Calculated properties

orthorhombic Ba$_{2}$Ge (space group Pnma, No. 62) (ε_[100] = -1%, uniaxial) was studied in PBE, where its average volume per atom equals 39.7 Å^3/atom. In the lab, unstrained Ba2Ge (Pnma) shows a volume of 38.42 Å³/atom (diffraction).